Benchmark for EuBi2O4Br (P4/mmm)

Lattice constant c. Calculations give 9.148 Å with GGA-PBEsol and 9.409 Å with GGA-PBE. Experiment gives 9.179 Å (diffraction).

Volume. Calculations give 17.78 Å³/atom with r²SCAN, 18.42 Å³/atom with MACE-MPA-0 (machine-learned potential), 18.35 Å³/atom with GGA-PBE and 18.47 Å³/atom with PET-OMat-S (machine-learned potential). Experiment gives 17.46 Å³/atom (diffraction).

Lattice constant a. Calculations give 3.892 Å with GGA-PBEsol and 3.949 Å with GGA-PBE. Measurements give 3.901 Å (diffraction).